BaAl$_{2}$TiO$_{6}$ (P4/mmm, tetragonal)
functional: MACE-MPA-0+D3(BJ) (machine-learned potential)
remark: without LO-TO splitting
maximum zone-center phonon frequency (no LO-TO splitting): 923 cm⁻¹

SnGeTe$_{2}$ (R$\bar{3}$m, rhombohedral), +1.6% biaxial strain in the (0001) plane, other dimensions held
functional: PET-OMat-S (machine-learned potential)
energy difference ΔE with respect to the unstrained lattice: 4.437 meV per atom
average in-plane stress (tensile positive): 1.420 GPa

GaN (gallium nitride), at 10 GPa
functional: DFT (PBE)
minimum optical phonon frequency ω$_{min}$ at the Γ point (imaginary modes negative): 134.2 cm⁻¹

Rb$_{2}$AgFe$_{3}$F$_{12}$ (C2/m, monoclinic)
functional: PBE+U
net magnetization: 0.28 μB per atom

Cd$_{2}$Zn$_{2}$S$_{3}$Se (R3m, rhombohedral), -1.5% uniaxial strain along [0001]
functional: DFT (PBEsol)
V/N: 22.6 Å³ per atom

zinc-blende ZnS (F-43m), -1% uniaxial strain along [111]
functional: DFT-LDA
energy difference ΔE with respect to the unstrained lattice: 0.915 meV per atom

InAlSb2 (P-4m2), +1% uniaxial strain along [100], other dimensions held
functional: mBJ
theoretical minimum direct energy gap: 1.093 eV

Ga3AlP4 (P3m1)
functional: PBEsol+D3
electron effective mass: 0.29 m0

AuCuSn$_{2}$ (C2/m, monoclinic)
functional: PET-OMAD-S (machine-learned potential)
compression modulus: 85 GPa

LiTaO$_{3}$ (lithium tantalate) (Pnma, orthorhombic)
functional: HSEsol
theoretical band gap E$_{g}$: 3.95 eV
lab value: LiTaO3 (R3c): band gap = 4.7 eV

Mn2SSe (P3m1), -0.8% biaxial strain in the (10-10) plane
functional: DFT (PBEsol)
remark: not the ground state
c: 6.485 angstrom
density ρ: 4.029 g/cm^3
mean distance to the closest neighbouring atom: 2.421 angstrom
shortest bond length from Mn to its first coordination sphere: 2.386 angstrom
longest center-to-vertex distance in the Mn coordination polyhedron: 2.536 angstrom
relative change in the (10$\bar{1}$0) interplanar spacing: 0.962 %

HfGeO4 (P-421m)
functional: DFT (PBE)
remark: doubtful: it includes the strain energy of another functional's geometry
formation energy from the elements: -2.50 eV per atom

orthorhombic PtSi (Pnma), -1% uniaxial strain along [010]
functional: MACE-MPA-0 (machine-learned potential)
V/N: 15.1 Å³ per atom
lab value: unstrained PtSi (Pnma): volume = 14.79 Å³/atom (diffraction)

Al$_{3}$B$_{5}$N$_{8}$ (Pmm2, orthorhombic), at 6 GPa
functional: DFT-LDA
V/N: 8.8 Å³ per atom

LaTaCl$_{8}$ (P2, monoclinic)
functional: PBE+D3(BJ)
formation energy from the elements: -1.78 eV per atom

SnGeO$_{4}$ (Cmmm, orthorhombic)
functional: GW (G0W0 from PBEsol)
theoretical band gap E$_{g}$: 2.67 eV